* FeLa<sub>2</sub>BaS<sub>5</sub> in I4/mcm, tetragonal: DFT (r2SCAN) lattice parameter a 8.012 Å, c-axis length 13.52 Å
* Ti6RuFe in I4/mmm: DFT (r2SCAN) lattice parameter a 4.267 Å, c-axis length 13.49 Å, theoretical density 6.003 g/cm^3, mean nearest-neighbour distance 2.660 Å, shortest nearest-neighbor distance 2.601 Å
* Fe<sub>2</sub>YGe<sub>2</sub> in I4/mmm, tetragonal, cobalt substitutional on iron, 1/10 substitution: DFT-PBEsol lattice parameter a 3.950 Å, c-axis length 9.906 Å, average distance from the dopant site to its 4 nearest neighbors 2.301 Å, atomic volume change ΔΩ/Ω<sub>0</sub> -0.134 %
* Co<sub>3</sub>FeYB in P6/mmm, hexagonal: DFT (r2SCAN) lattice parameter a 5.039 Å, c-axis length 6.777 Å [measured: a = 5.066, c = 6.859 Å (CeCo4B type, 298 K)]
* VHf<sub>3</sub>O<sub>8</sub> in C2/m, monoclinic, phosphorus substitutional on oxygen (site 3 of 3), 1/32 substitution: DFT (r2SCAN) lattice parameter a 9.481 Å, unit-cell edge length b 6.361 Å, c-axis length 4.807 Å, average distance from the dopant site to its 3 nearest neighbors 2.449 Å, atomic volume change ΔΩ/Ω<sub>0</sub> 1.842 %
* Li2ZnSnSe4 in Pc, Pb substituting for Li (site 1 of 2), 1 in 8: hybrid DFT (HSE06) lattice parameter a 6.757 Å, unit-cell edge length b 7.192 Å, c-axis length 10.90 Å, average distance from the dopant site to its 4 nearest neighbors 2.939 Å, atomic volume change ΔΩ/Ω<sub>0</sub> 4.347 %
* ZrMoO5 in C2/c, H substituting for O (site 2 of 3), 1 in 20: DFT (r2SCAN) lattice parameter a 8.253 Å, unit-cell edge length b 8.277 Å, c-axis length 7.701 Å, average distance from the dopant atom to the nearest neighboring atom 1.701 Å, atomic volume change ΔΩ/Ω<sub>0</sub> 0.082 %
* alpha-MoNiO<sub>4</sub>: hybrid DFT (HSE06) lattice parameter a 9.600 Å, unit-cell edge length b 8.787 Å, c-axis length 7.629 Å, β angle of the conventional unit cell 114.0 ° [measured: a = 9.566, b = 8.734, c = 7.649 Å (single crystal, 298 K, X-ray diffraction, on the paper's own axes)]
* BaFe2P2O8 in R-3, Sn substituting for P, 25% Sn: DFT (r2SCAN) lattice parameter a 4.924 Å, c-axis length 24.33 Å, average distance from the dopant site to its 4 nearest neighbors 1.948 Å, atomic volume change ΔΩ/Ω<sub>0</sub> 6.635 %
* Bi<sub>2</sub>AgS<sub>3</sub>Cl in P2<sub>1</sub>/m, monoclinic: DFT-PBEsol lattice parameter a 7.643 Å, unit-cell edge length b 3.968 Å, c-axis length 10.69 Å, theoretical density 6.918 g/cm^3, mean nearest-neighbour distance 2.689 Å, β angle of the conventional unit cell 103.2 ° [measured: a = 7.765, b = 3.999, c = 10.829 Å (X-ray diffraction, on the paper's own axes)]
* MgHfTi2O7 in C2: hybrid DFT (HSE06) lattice parameter a 6.340 Å, unit-cell edge length b 8.836 Å, c-axis length 5.179 Å
* Ir<sub>2</sub>Ta in Cmmm, orthorhombic: DFT (r2SCAN) lattice parameter a 3.932 Å, unit-cell edge length b 12.06 Å, c-axis length 3.869 Å, theoretical density 20.47 g/cm^3, mean nearest-neighbour distance 2.726 Å, shortest nearest-neighbor distance 2.703 Å
* Al<sub>2</sub>NbTa in P4/mmm, tetragonal, tungsten substitutional on tantalum, 1/8 substitution: DFT (r2SCAN) lattice parameter a 3.978 Å, c-axis length 4.175 Å, average distance from the dopant site to its 12 nearest neighbors 2.837 Å, atomic volume change ΔΩ/Ω<sub>0</sub> -0.541 %
* MoLuRa<sub>2</sub>O<sub>6</sub> in Fm-3m, cubic: DFT (r2SCAN) lattice parameter a 8.405 Å, theoretical density 9.162 g/cm^3, mean nearest-neighbour distance 2.204 Å, shortest nearest-neighbor distance 1.982 Å
* AuTi in P4/mmm, tetragonal, tantalum substitutional on titanium, 1/16 substitution: DFT (r2SCAN) lattice parameter a 2.894 Å, c-axis length 3.998 Å, average distance from the dopant site to its 12 nearest neighbors 2.871 Å, atomic volume change ΔΩ/Ω<sub>0</sub> 0.155 %
* Al<sub>4</sub>Ga<sub>3</sub>P<sub>7</sub> in R3, rhombohedral: hybrid DFT (HSE06) lattice parameter a 10.24 Å, c-axis length 9.478 Å
* ZnBe<sub>2</sub>BaB<sub>2</sub>O<sub>6</sub>F<sub>2</sub> in P-3, trigonal: hybrid DFT (HSE06) lattice parameter a 4.592 Å, c-axis length 7.794 Å [measured: a = 4.6, c = 7.704 Å (293 K, X-ray diffraction)]
* ZnSb<sub>2</sub> in P4<sub>3</sub>2<sub>1</sub>2, tetragonal, cadmium substitutional on zinc, 1/8 substitution: DFT (r2SCAN) lattice parameter a 5.979 Å, c-axis length 21.31 Å, average distance from the dopant site to its 4 nearest neighbors 2.804 Å, atomic volume change ΔΩ/Ω<sub>0</sub> 1.839 %
* Mo<sub>3</sub>Se<sub>4</sub> in R-3, rhombohedral, titanium substitutional on molybdenum, 1/12 substitution: DFT (r2SCAN) lattice parameter a 9.845 Å, c-axis length 11.22 Å, average distance from the dopant site to its 9 nearest neighbors 2.767 Å, atomic volume change ΔΩ/Ω<sub>0</sub> -0.216 %
* SnSTe in Imma, orthorhombic: DFT-PBEsol lattice parameter a 7.359 Å, unit-cell edge length b 8.387 Å, c-axis length 10.67 Å, theoretical density 5.616 g/cm^3, mean nearest-neighbour distance 2.715 Å, shortest nearest-neighbor distance 2.586 Å
* Co<sub>2</sub>Se<sub>3</sub>, slab model of the (0001) surface, film thickness ~10 Å: DFT-PBEsol lattice parameter a 5.969 Å
* Al<sub>5</sub>Ni<sub>2</sub>CoRu<sub>2</sub> in P4/mmm, tetragonal, molybdenum substitutional on ruthenium, 1/8 substitution: DFT (r2SCAN) lattice parameter a 2.956 Å, c-axis length 14.26 Å, average distance from the dopant site to its 14 nearest neighbors 2.776 Å, atomic volume change ΔΩ/Ω<sub>0</sub> 0.928 %
* Cu2HgGeS3Se in Cm, In substituting for Hg, 1 in 4: DFT (r2SCAN) lattice parameter a 7.924 Å, unit-cell edge length b 7.936 Å, c-axis length 6.602 Å, average distance from the dopant site to its 4 nearest neighbors 2.569 Å, atomic volume change ΔΩ/Ω<sub>0</sub> 0.863 %
* SiGe in P-4m2, tetragonal, arsenic substitutional on germanium (next to 4 Si), 1/32 substitution: DFT (r2SCAN) lattice parameter a 3.931 Å, c-axis length 11.04 Å, average distance from the dopant site to its 4 nearest neighbors 2.439 Å, atomic volume change ΔΩ/Ω<sub>0</sub> -0.104 %